First-principles data

trigonal HgSnGaF₆ (#143) | r²SCAN+rVV10 | electronic DOS in a window of about ±0.2 eV centered on the Fermi energy: 0.314 states/eV per atom
CaIn4Sb2 (C2/m) | PBEsol | ΔHf: -0.2 eV per atom
tetragonal InAl₄P₃As₂ (#119) | LDA | ΔHf: -0.5 eV per atom
hexagonal WSi₂C₃ (#186) | HSE12+SOC | average volume per atom: 11 A^3/atom
orthorhombic PtRh₂ (#63) | HISS | electronic DOS in a window of about ±0.2 eV centered on the Fermi energy: 0.995 states/eV per atom
orthorhombic RbAuH₂I₄ (#23), in the RbAgH₂I₄ lattice | r2SCAN (remark: without LO-TO splitting) | highest optical phonon frequency at Γ: 647 cm-1
tetragonal Zr₂N₂S (#139) | HSE06 | computed energy gap: 2.1 eV [experiment: Zr2N2S (P63/mmc): optical gap 2.9 eV (film, nanostructure, 99 nm, ellipsometry)]
rhombohedral Pb₂Cd₂S₃Se (#166), shear strain of +2.4% between the [11̄00] and [0001] directions | HSE06 | lowest ω_opt(Γ) (< 0 if imaginary): 37.38 cm-1
tetragonal AuAgSn (#129) | HSE06 | electronic DOS in a window of about ±0.2 eV centered on the Fermi energy: 0.284 states/eV per atom
rhombohedral Hf₃NbN₃ (#160) | r²SCAN+D3(BJ)-ATM | average volume per atom: 13 A^3/atom
VW2N3 (Cm) | PBEsol+DMFT | largest long-lived d-shell local moment in the paramagnetic state: 0.237 μB | largest instantaneous d-electron local moment: 1.734 μB | mass enhancement m*/m: 1.164
orthorhombic Ti₃CoIr₂Al₆ (#65) | PBEsol (remark: without LO-TO splitting) | highest optical phonon frequency at Γ: 378 cm-1